Calculated properties

LiPF4 in P-43m by GGA-PBEsol (remark: without LO-TO splitting) -> highest-frequency Γ mode without LO–TO splitting 537 cm⁻¹
niobium phosphide in I41md, -3% biaxial strain in the (110) plane by RPBE (remark: without LO-TO splitting) -> highest-frequency Γ mode without LO–TO splitting 409 cm⁻¹; vs observed: unstrained NbP (I41md): highest zone-centre phonon = 391 cm⁻¹ (single crystal, Raman at room temperature)
GeSi3 in P-4m2, +2.4% biaxial strain in the (100) plane by GGA-PBE (remark: without LO-TO splitting) -> highest-frequency Γ mode without LO–TO splitting 466 cm⁻¹; vs observed: Si0.75Ge0.25 (diamond-type random alloy, Fd-3m): highest zone-centre phonon = 502 cm⁻¹ (film, 300 K, Raman scattering)
CaSi6N8 in Imm2 by GGA-PBEsol (remark: without LO-TO splitting) -> highest-frequency Γ mode without LO–TO splitting 1078 cm⁻¹
MoCaSr2O6 in Fm-3m, at 1.5 GPa by GGA-PBEsol (remark: without LO-TO splitting) -> highest-frequency Γ mode without LO–TO splitting 866 cm⁻¹
HfZr2TiN4 in Pmm2 by PET-MAD-S 1.6 (machine-learned potential) (remark: without LO-TO splitting) -> highest-frequency Γ mode without LO–TO splitting 663 cm⁻¹
WVO5 in I4mm by MACE-MPA-0 (machine-learned potential) (remark: without LO-TO splitting) -> highest-frequency Γ mode without LO–TO splitting 914 cm⁻¹
α-molybdenum disilicide in I4/mmm, at 12 GPa by GGA-PBEsol (remark: without LO-TO splitting) -> highest-frequency Γ mode without LO–TO splitting 465 cm⁻¹; vs observed: MoSi2 (I4/mmm) at ambient pressure: highest zone-centre phonon = 440 cm⁻¹ (Raman scattering)
LiH in Fm-3m, +1% biaxial strain in the (001) plane by GGA-PBEsol (remark: without LO-TO splitting) -> highest-frequency Γ mode without LO–TO splitting 647 cm⁻¹; vs observed: unstrained LiH (Fm-3m): highest zone-centre phonon = 592.4 cm⁻¹
titanium monosilicide in Cmmm, -3.6% uniaxial strain along [001] by MACE-MPA-0 (machine-learned potential) (remark: without LO-TO splitting) -> highest-frequency Γ mode without LO–TO splitting 394 cm⁻¹
half-Heusler ScNiBi in F-43m, -2.4% biaxial strain in the (001) plane by GGA-PBE (remark: without LO-TO splitting) -> highest-frequency Γ mode without LO–TO splitting 234 cm⁻¹
AuAlS2 in P-3m1 by r²SCAN (remark: without LO-TO splitting) -> highest-frequency Γ mode without LO–TO splitting 398 cm⁻¹